Volume, by material and method

Ag(NH3)CN (Pbcm): calculated: r2SCAN+rVV10 10.63 Å³/atom | expt.: 11.67 Å³/atom (150 K, diffraction)
C6H8CuN6O8 (P21/c): calculated: r2SCAN+rVV10 8.81 Å³/atom | expt.: 9.29 Å³/atom (293 K, diffraction)
KVO2(IO3)2·H2O (P212121): calculated: r²SCAN 14.11 Å³/atom | expt.: 14.29 Å³/atom (293 K, diffraction)
Na2NiO2 (Cmc21): calculated: r²SCAN 11.63 Å³/atom; r2SCAN+rVV10 11.48 Å³/atom; HSE06+D3 11.07 Å³/atom; MACE-MPA-0 (machine-learned potential) 12.75 Å³/atom; r2SCAN+U 11.61 Å³/atom; GGA-PBEsol 11.7 Å³/atom; GGA-PBE 12.19 Å³/atom; AM05 11.89 Å³/atom | expt.: 11.84 Å³/atom (diffraction)
LiSi (I41/a): calculated: GGA-PBEsol 15.32 Å³/atom; r2SCAN+rVV10 15.47 Å³/atom; GGA-PBE 15.66 Å³/atom; r²SCAN 15.56 Å³/atom | expt.: 15.70 Å³/atom (293 K, diffraction)
C6H8Br2O2S (P-1): calculated: r2SCAN+rVV10 11.9 Å³/atom | expt.: 12.26 Å³/atom (100 K, diffraction)
Y2Pd2Pb (P4/mbm): calculated: PET-OMAD-S (machine-learned potential) 21.77 Å³/atom; GGA-PBEsol 21.79 Å³/atom; PET-OMat-S (machine-learned potential) 22.86 Å³/atom; r²SCAN 22.51 Å³/atom; vdW-DF-cx 21.97 Å³/atom; GGA-PBE 22.87 Å³/atom | expt.: 21.95 Å³/atom (diffraction)
Mn3IrN (Pm-3m): calculated: SevenNet-0 (machine-learned potential) 11.87 Å³/atom; PET-OMat-S (machine-learned potential) 11.47 Å³/atom | expt.: 11.98 Å³/atom (diffraction)